First-principles data

PET-OMat-S (machine-learned potential) run on A15 GaMo3 (space group Pm-3n), -1.5% [001] uniaxial strain finished: strain energy E_s = 3.977 meV/atom, longitudinal stress in uniaxial tension (+) or compression (−) = -5.671 GPa
PBEsol run on hcp Tc (space group P63/mmc) finished: mass per unit volume = 11.63 g/cm3, mean NN distance = 2.686 Å, unit cell dimension a = 2.723 Å, c-axis length = 4.357 Å, average distance from the Tc site to its 12 nearest neighbors = 2.704 Å [observed: density = 11.5 g/cm³ (hexagonal, 293.15 K), a = 2.74, c = 4.39 Å (hexagonal)]
PET-OMat-S (machine-learned potential) run on SnGe8Si (space group Cm) finished: lowest ω_opt(Γ) (< 0 if imaginary) = 52.75 cm-1
PBEsol run on MoPtS3Se (space group Pm) finished: density of states N(E) averaged over approximately E_F ± 0.2 eV = 0.288 states/eV per atom, highest spin moment of any atom = 0.000 μ_B
PET-OMat-S (machine-learned potential) run on CNTaZr (space group P4/mmm) finished: G_VRH = 158.4 GPa, VRH-averaged elastic modulus E = 397.9 GPa, C11 = 490.5 GPa, C12 = 231.0 GPa, C13 = 123.5 GPa, C33 = 518.7 GPa
PBE run on AlB2N3 (space group Cmc21), P = 16 GPa finished: volume = 7 Å^3/atom
PBE run on fergusonite LaNbO4 (space group C2/c), ε_biax = +1.5% in the (001) plane finished: theoretical band gap = 3.8 eV [observed: LaNbO4 (C2/c): optical gap = 4.35 eV (from a fit that allows for excitons, at an unstated temperature, by diffuse reflectance, on a powder)]
PBE0@PBE run on Al2AsGaP2 (space group P3m1), (10-10) in-plane biaxial strain of +3%, no out-of-plane cell relaxation finished: theoretical band gap = 2.5 eV
PBEsol run on AlBi3O6 (space group Imm2) finished: orientationally averaged effective hole mass (harmonic average) = 0.861 m_0
PBE+D3(BJ) run on VPt2Se4Te2 (space group P-3m1), -1% biaxial strain in the (0001) plane finished: net magnetization = 0.2 μB/atom
PBE run on CaHf3LaLiO9 (space group P3m1) finished: volume = 14 Å^3/atom
r²SCANh run on α-NaO3V, ε_biax = -1% in the (001) plane finished: theoretical band gap = 4.4 eV [observed: unstrained NaO3V (C2/c): band gap = 3.1 eV (powder, 295 K, diffuse reflectance)]